We ran r2SCAN+rVV10 on K2Ca(CO3)2 (space group R-3m) and found that its B_0 is 58 GPa. In the lab, it shows a bulk modulus of 46.9 GPa (single crystal, 295 K, single-crystal and powder synchrotron XRD in a diamond anvil cell).

When Ti3Ni3BeP2 (space group P-62m) is calculated with r2SCAN meta-GGA, the B_0 is 194 GPa.

When Mg3Pd (space group P6_3/mmc) is calculated with r2SCAN meta-GGA, the B_0 is 63 GPa.

When SmRu2 (space group Fd-3m) is calculated with DFT (PBE), the B_0 is 160 GPa.